DFT results

- Ba2Au3In4Sn (P-4m2): r2SCAN ρλ along the worst axis 36.3 ×10⁻¹⁶ Ω m²
- InAlTe3 (Cc): r²SCAN + spin-orbit coupling valence-band spin splitting 14 meV, coefficient α of the SOC-induced valence-band spin splitting 0.34 eV Å, SOC-induced conduction-band spin splitting 17 meV
- CoIrP2Sr (I-4m2): r2SCAN CIE 1976 lightness 70, a* value 5, b* coordinate in CIELAB colour space 6, C*ab 8
- BaOSeZn (P6_3mc): r²SCAN + spin-orbit coupling valence-band spin splitting 0.00 meV, SOC-induced conduction-band spin splitting 0.00 meV, conduction-band spin-splitting coefficient α 0.16 eV Å
- Al8W3 (C2/m): r2SCAN N(EF) 0.065 per eV per atom
- S2Ti (R-3m): r²SCAN+rVV10 volume per atom 19.6 Å³ per atom [experiment: S2Ti (C2/m): volume = 39.12 Å³/atom (diffraction)]
- GaIrPdZr (F-43m): r2SCAN Ga 4s orbital occupancy per atom 1.2, EF-referenced center of mass of the occupied Ga 4s partial DOS -7.42 eV, Ga 4p orbital occupancy per atom 2.4, EF-referenced center of mass of the occupied Ga 4p partial DOS -3.88 eV
- As4GeZn2 (Pnma): r2SCAN bulk modulus B 59 GPa
- AlY5Zn4 (P4/mmm): r2SCAN formation energy -0.40 eV per atom
- Fe4GaGe3 (R3): r2SCAN formation energy 0.07 eV per atom
- Ba3O8Ti2V (P-3m1): r²SCAN+U linear pressure coefficient of Eg -25.4 meV/GPa, calculated dE_g/d ln V 2.27 eV, calculated aV (lowest direct gap) 2.54 eV, fractional change in magnetic moment per fractional change in volume 0.10, K 89.2 GPa
- MnNb3O24P6 (P1): r²SCAN+U me* 4.80 m_0
- Sr2GaSbP (P21/m): r²SCAN+rVV10 44 component of the elastic stiffness tensor in Voigt notation 18.8 GPa, 55 component of the elastic stiffness tensor in Voigt notation 14.5 GPa, 66 component of the elastic stiffness tensor in Voigt notation 19.1 GPa, 15 component of the elastic stiffness tensor in Voigt notation 5.3 GPa, 25 component of the elastic stiffness tensor in Voigt notation 0.3 GPa, 35 component of the elastic stiffness tensor in Voigt notation -0.9 GPa
- Sc4SbPSe2 (P2/m): r2SCAN formation energy -1.62 eV per atom
- CdCuRbS2 (Cmme): r²SCAN+rVV10 volume per atom 24.7 Å³ per atom
- Bi2PtRh (P-3m1): r2SCAN plasma frequency 6.32 eV, √⟨v_F²⟩ 8.16 ×10⁵ m/s, ρλ 10.4 ×10⁻¹⁶ Ω m², lowest plasma frequency ωp 5.71 eV, ħω_p (max) 6.60 eV, ρ0λ along the best axis 9.68 ×10⁻¹⁶ Ω m²